orthorhombic Sc4AuGa3 (space group Pmm2, #25), neutral gallium antisite on the scandium site (Ga_Sc) (next to 2 Au and 5 Ga), supercell size: 32 atoms; PBEsol; density of states N(E) averaged over approximately E_F ± 0.4 eV: 0.783 states/eV per atom
monoclinic Co4Fe4Pd3PtNi4 (space group C2/m, #12); HSE06; density of states N(E) averaged over approximately E_F ± 0.4 eV: 0.310 states/eV per atom; DOS spin polarization near E_F: -38.57 %; largest local spin magnetic moment μ_spin: 3.384 Bohr magnetons
rhombohedral ordered ScSe0.2S0.8 (space group R-3m, #166), chlorine on the selenium site (Cl_Se), substituted fraction x = 1/4; HSEsol; density of states N(E) averaged over approximately E_F ± 0.4 eV: 0.432 states/eV per atom
monoclinic TaNbCSe2 (space group Cm, #8); r²SCAN+D3(BJ)-ATM; density of states N(E) averaged over approximately E_F ± 0.4 eV: 0.228 states/eV per atom; energy relative to the composition-weighted average of Nb2CSe2 and Ta2CSe2 in their R-3m forms: -3.337 meV/atom
monoclinic Ti6C5 (space group C2/m, #12); LDA; density of states N(E) averaged over approximately E_F ± 0.4 eV: 0.327 states/eV per atom
LaMnGe (space group P4/nmm); r2SCAN (remark: doubtful: it relaxed to a cell whose proportions differ from the given one's by over 8%); density of states N(E) averaged over approximately E_F ± 0.4 eV: 0.592 states/eV per atom; DOS spin polarization near E_F: -46.15 %; largest local spin magnetic moment μ_spin: 4.044 Bohr magnetons [expt.: ordered moment 2.41 μB (for Mn, 280 K, neutron powder diffraction)]
L12 Ni3Ge (space group Pm-3m), Pt substituting for Ge, 1 in 8; r2SCAN; density of states N(E) averaged over approximately E_F ± 0.4 eV: 0.932 states/eV per atom
Sc6PtTe2 (space group P31m), neutral Pt-on-Te antisite, 27-atom cell; PBEsol; density of states N(E) averaged over approximately E_F ± 0.4 eV: 1.182 states/eV per atom
orthorhombic TiHf2NbO8 (space group Pmm2, #25), neutral oxygen vacancy (V_O) (site 5 of 8), supercell size: 24 atoms; HISS; density of states N(E) averaged over approximately E_F ± 0.4 eV: 0.110 states/eV per atom
hexagonal BaNi2Al9 (space group P6/mmm, #191); PBEsol; density of states N(E) averaged over approximately E_F ± 0.4 eV: 0.347 states/eV per atom
tetragonal Ir5Co4 (space group I4/mmm, #139); r2SCAN (remark: not the ground state); density of states N(E) averaged over approximately E_F ± 0.4 eV: 1.121 states/eV per atom; DOS spin polarization near E_F: -18.66 %; largest local spin magnetic moment μ_spin: 1.973 Bohr magnetons
cubic Ti3In (space group Pm-3m, #221), neutral titanium antisite on the indium site (Ti_In), supercell size: 32 atoms; HISS; density of states N(E) averaged over approximately E_F ± 0.4 eV: 0.822 states/eV per atom
Zr2Ta2Se7S (space group P3m1), far pair; r²SCAN+rVV10; density of states N(E) averaged over approximately E_F ± 0.4 eV: 0.352 states/eV per atom
Fe7Ni2 (space group P-3m1), Ag substituting for Ni, 1 in 8; PBEsol; density of states N(E) averaged over approximately E_F ± 0.4 eV: 1.090 states/eV per atom; DOS spin polarization near E_F: -44.57 %; net spin magnetisation per cell: 76.59 Bohr magnetons; largest local spin magnetic moment μ_spin: 2.694 Bohr magnetons
orthorhombic Zn2InSiAs4 (space group Fmm2, #42); HSE06; density of states N(E) averaged over approximately E_F ± 0.4 eV: 0.335 states/eV per atom
tetragonal ordered LaPd2As1.5P0.5 (space group P-4m2, #115), gold on the palladium site (Au_Pd) (site 1 of 3), substituted fraction x = 1/16; AM05; density of states N(E) averaged over approximately E_F ± 0.4 eV: 0.372 states/eV per atom
cubic PdSbF6 (space group Fm-3m, #225), lead on the antimony site (Pb_Sb), substituted fraction x = 1/4; PBEsol; density of states N(E) averaged over approximately E_F ± 0.4 eV: 0.343 states/eV per atom
hexagonal Mg2Ga (space group P-62m, #189), lithium on the magnesium site (Li_Mg) (next to 6 Ga and 6 Mg), substituted fraction x = 1/24; WC; density of states N(E) averaged over approximately E_F ± 0.4 eV: 0.380 states/eV per atom
orthorhombic SrRhAuGa2 (space group Cmme, #67), cobalt on the rhodium site (Co_Rh), substituted fraction x = 1/6; PBEsol; density of states N(E) averaged over approximately E_F ± 0.4 eV: 0.427 states/eV per atom
trigonal IrGe4 (space group P3121, #152); r²SCAN+D3(BJ); density of states N(E) averaged over approximately E_F ± 0.4 eV: 0.213 states/eV per atom
Ge7C (space group Pm); r²SCAN+rVV10; density of states N(E) averaged over approximately E_F ± 0.4 eV: 0.095 states/eV per atom
triclinic V2Ni13 (space group P-1, #2), neutral vanadium vacancy (Vac_V), supercell size: 30 atoms; vdW-DF2; density of states N(E) averaged over approximately E_F ± 0.4 eV: 1.512 states/eV per atom; DOS spin polarization near E_F: -7.43 %; net spin magnetisation per cell: 2.165 Bohr magnetons; largest local spin magnetic moment μ_spin: 0.208 Bohr magnetons
ZrNbV2Ge2 (space group P4mm); r2SCAN; density of states N(E) averaged over approximately E_F ± 0.4 eV: 0.464 states/eV per atom
L12 TiRh3, calcium on the rhodium site (Ca_Rh), substituted fraction x = 1/24; r²SCAN+SOC; density of states N(E) averaged over approximately E_F ± 0.4 eV: 0.828 states/eV per atom
monoclinic V6SiC3 (space group P21/m, #11), indium on the silicon site (In_Si), substituted fraction x = 1/4; r²SCAN+SOC; density of states N(E) averaged over approximately E_F ± 0.4 eV: 0.641 states/eV per atom
trigonal TiNb7Al4C4 (space group P3m1, #156); r²SCAN+D3(BJ)-ATM+SOC; density of states N(E) averaged over approximately E_F ± 0.4 eV: 0.351 states/eV per atom
cubic SrIn5 (space group F-43m, #216), neutral strontium vacancy (V_Sr), supercell size: 24 atoms; PBEsol (remark: doubtful); density of states N(E) averaged over approximately E_F ± 0.4 eV: 0.525 states/eV per atom
orthorhombic Y5Ni2As (space group Fmmm, #69), neutral interstitial arsenic (As_i), supercell size: 32 atoms; PBEsol; density of states N(E) averaged over approximately E_F ± 0.4 eV: 0.908 states/eV per atom
orthorhombic YSn2 (space group Fddd, #70); r2SCAN; density of states N(E) averaged over approximately E_F ± 0.4 eV: 0.449 states/eV per atom
La8P4S3 (space group C2/m); BEEF-vdW; density of states N(E) averaged over approximately E_F ± 0.4 eV: 0.629 states/eV per atom
cubic ZrCrNi4 (space group F-43m, #216); r2SCAN (remark: not the ground state); density of states N(E) averaged over approximately E_F ± 0.4 eV: 0.842 states/eV per atom; DOS spin polarization near E_F: -9.27 %; largest local spin magnetic moment μ_spin: 3.639 Bohr magnetons
Pt3Ni5 (space group C2/m), Au substituting for Ni (next to 9 Ni and 3 Pt), 1 in 15; HISS; density of states N(E) averaged over approximately E_F ± 0.4 eV: 0.252 states/eV per atom; DOS spin polarization near E_F: -4.32 %; net spin magnetisation per cell: 16.36 Bohr magnetons; largest local spin magnetic moment μ_spin: 1.304 Bohr magnetons